Calculations on NiCoFe2 (100) (Pmma, orthorhombic) (film 5.3 angstroms in thickness) with PBEsol yield a vacuum work function of 4.79 eV.
With PBEsol, we obtain for InCuAg2 (11-20) (P3m1, trigonal) (film 7.4 angstroms in thickness) (remark: doubtful) an electronic density of states near the Fermi level (within about 0.2 eV) of 0.363 states/eV per atom.
With r2SCAN, we obtain for PbGe3Te4 (Cm, monoclinic) (remark: doubtful) an electron effective mass of 0.24 mₑ.
With PBEsol, we obtain for ordered In0.75Ga0.25N (Pm, monoclinic) an a of 5.578 Å, a b of 3.434 Å and a c-axis length of 5.981 Å.
Calculations on a sheet of Cr2Br3Cl3 with revPBE yield a magnetic moment of 0.75 μB per atom.
With vdW-DF2, we obtain for a 2D sheet of BiSbSeTe2 an electron effective mass of 0.10 mₑ.
Calculations on ordered Sn0.5Ge0.5S0.5Te0.5 (11-20) (R3m, rhombohedral) (film 8.2 angstroms in thickness) with PBEsol yield an average nearest-neighbor distance of 2.576 Å, a film thickness t from the outermost nuclear positions of 6.352 Å and a shortest nearest-neighbor distance of 2.443 Å.
With r2SCAN, we obtain for the point defect Sn_As in CaAs2O6 (P-31m, trigonal) (substituted fraction x = 1/6) a total spin moment ms of the cell of 1 μB and a largest on-site spin moment of 0.071 μB.
With PBE, we obtain for the (111) surface of AgSn2 (Fm-3m) (7.9 Å film) an average nearest-neighbor distance of 2.888 Å, a film thickness t from the outermost nuclear positions of 5.726 Å and a shortest nearest-neighbor distance of 2.851 Å.
Calculations on CoFeRuSi (110) (F-43m, cubic) (film 6.0 angstroms in thickness) with LDA yield an electronic density of states near the Fermi level (within about 0.2 eV) of 1.057 states/eV per atom, a spin polarization near the Fermi level of -9.73 % and a largest on-site spin moment of 2.710 μB.
With AM05, we obtain for ordered In0.5Ga0.5Se (P4/nbm, tetragonal) (remark: doubtful: it includes the strain energy of another functional's geometry) a mixing enthalpy with respect to I4/mcm InSe and I4/mcm GaSe of 18.49 meV atom⁻¹.
With HSE06@PBE, we obtain for a sheet of Hf2SSe3 (Pm) (3 layers) a computed min. direct gap of 1.454 eV. Measurements on bulk Hf2SSe3 (alloy, P-3m1) find a band gap of 1.35 eV (300 K, optical absorption edge).
With rev-vdW-DF2, we obtain for Lu substituting for La in LaBC (I4mm) (1 in 8) an electronic density of states near the Fermi level (within about 0.4 eV) of 0.282 states/eV per atom.
Calculations on Sn2Pb3S5 (010) (C2/m, monoclinic) (film 8.8 angstroms in thickness) with LDA yield an electron affinity χ of 3.80 eV.
Calculations on a thin (0001)-oriented layer of Li (approx. thickness 10 Å, Sc instead of the outermost Li) with LDA yield an electronic density of states near the Fermi level (within about 0.2 eV) of 1.365 states/eV per atom.
With PBEsol, we obtain for the neutral point defect F_i in ordered Mg0.5Zn0.5SiO3 (R3, rhombohedral) (40-atom supercell) a total spin moment ms of the cell of 1 μB and a largest on-site spin moment of 0.493 μB.
With PBEsol, we obtain for ordered Zr0.5Ti0.5S (P4mm, tetragonal) an elastic Debye temperature θD of 433.1 K.
With HSE06@PBE, we obtain for a sheet of WSSe (R3m) (2 layers) a computed E_gap of 1.56 eV. When WSSe (R3m) is measured, the optical gap is 1.77 eV (film, 1 layer, 295 K, micro-photoluminescence peak).
With r²SCAN+D4, we obtain for Cl substituting for I in demicheleite-(I) (BiSI) (Pnma) (1 in 8) (remark: doubtful: it includes the strain energy of another functional's geometry) an energy of substitution of -0.49 eV.
Calculations on the neutral point defect Ge_i in Ge4N4OS (Cm, monoclinic) (30-atom supercell) with PBE0 yield a computed energy gap between occupied and unoccupied states of 2.854 eV.
With PBE, we obtain for the neutral point defect Va_Ta in Nb2TaN3 (Amm2, orthorhombic) (30-atom supercell, referenced to the pure elements) (remark: doubtful: it includes the strain energy of another functional's geometry) an energy of formation of 3.06 eV.
Calculations on Ru2TaScSi2 (100) (Pmn21, orthorhombic) (film 4.0 angstroms in thickness) with PET-OMat-S (machine-learned potential) yield a surface energy γ of 2.09 J/m^2.
With PBE, we obtain for W (110) (Im-3m, cubic) (film 11.2 angstroms in thickness) a vacuum work function of 4.83 eV. In experiments on it, the work function is 5.14 eV (single crystal, (110) face, 298 K).
With PBEsol, we obtain for Ge substituting for Al in wurtzite AlN (P63mc) (1 in 18) (remark: doubtful: the cell isn't fully relaxed) a total spin moment ms of the cell of 0.926 μB and a largest on-site spin moment of 0.126 μB.
Calculations on LiCsS (11-20) (P63/mmc, hexagonal) (film 8.5 angstroms in thickness) with HSE06@PBE yield an electron affinity χ of 1.33 eV.
Calculations on the neutral point defect Va_Al (site 5 of 5) in ordered AlP0.2As0.8 (R3m, rhombohedral) (30-atom supercell) with PBEsol+D3 (remark: doubtful: the moment doesn't fit the electron count, so bands are partly filled on this k-mesh) yield a total spin moment ms of the cell of 0.687 μB and a largest on-site spin moment of 0.412 μB.
Calculations on the point defect Ge_As (site 2 of 4) in ordered Ga0.2Al0.8P0.2As0.8 (R3m, rhombohedral) (substituted fraction x = 1/16) with r2SCAN (remark: doubtful: the moment doesn't fit the electron count, so bands are partly filled on this k-mesh) yield a total spin moment ms of the cell of 0.556 μB and a largest on-site spin moment of 0.082 μB.
With PBE+rVV10L, we obtain for the neutral point defect Te_i in ordered WSe1.5Te0.5 (P-3m1, trigonal) (36-atom supercell, referenced to the pure elements) (remark: doubtful: it includes the strain energy of another functional's geometry) an energy of formation of 1.83 eV.
With RPBE, we obtain for the neutral point defect Va_In in InCdYO4 (R3m, rhombohedral) (28-atom supercell) a total spin moment ms of the cell of 3 μB and a largest on-site spin moment of 0.511 μB.
Calculations on a (010) film of Th2SiGe (about 12 Å thick (on the ordered crystal's own axes), with Sc for the outermost Th) with r2SCAN yield a computed E_gap of 0.00 eV.
Calculations on the neutral point defect Ge_Ga in GaCaGe (P63/mmc, hexagonal) (36-atom supercell) with PBE yield an electronic density of states near the Fermi level (within about 0.4 eV) of 0.225 states/eV per atom.
Calculations on MnWAs (100) (P4/nmm, tetragonal) (film 7.5 angstroms in thickness) with PBE (remark: doubtful) yield a surface energy γ of 1.77 J/m^2.